Computed values

* Zn3Cd2Mg3S8 (No. 6), V(Zn) (q = 0) (site 2 of 3), 32-atom cell: HSE06 (remark: doubtful: the cell, or its vacuum, may be too small for this result) calculated largest gap near E_F 2.994 eV, calculated highest occupied to lowest unoccupied eigenvalue gap 2.994 eV
* Sn4TiS2Se8 (No. 156), P(S) (site 2 of 2), 1 in 6: HSE06+D3(BJ) calculated largest gap near E_F 0.341 eV, calculated highest occupied to lowest unoccupied eigenvalue gap 0.000 eV
* MnLiO2 (No. 70), Cd(Li), 1 in 8: HSEsol calculated largest gap near E_F 1.749 eV, calculated highest occupied to lowest unoccupied eigenvalue gap 1.749 eV, net spin magnetisation per cell 1 μB, highest spin moment of any atom 4.343 μB
* B2PSb (R3m), Se substituting for Sb, 1 in 7: HSE06 calculated largest gap near E_F 0.871 eV, calculated highest occupied to lowest unoccupied eigenvalue gap 0.000 eV
* ZnCdSSe (No. 156), Zn(Cd) (q = 0) (next to 4 Se), 48-atom cell: PBEsol0 calculated largest gap near E_F 2.313 eV, calculated highest occupied to lowest unoccupied eigenvalue gap 2.313 eV [experimental value: Cd0.5Zn0.5S0.5Se0.5 (wurtzite, P63mc): band gap = 2.43 eV (film, 300 K, optical transmission)]
* BiAuRb2 (No. 63): LC-ωPBE calculated largest gap near E_F 5.892 eV, calculated highest occupied to lowest unoccupied eigenvalue gap 5.892 eV
* NaFeS2O8 (C2/m): r2SCAN+rVV10 (remark: not the ground state) calculated largest gap near E_F 1.586 eV, calculated highest occupied to lowest unoccupied eigenvalue gap 1.586 eV
* ScBa2AsO6 (No. 225), Ge(As), 1 in 4: SCAN+rVV10 calculated largest gap near E_F 3.320 eV, calculated highest occupied to lowest unoccupied eigenvalue gap 0.000 eV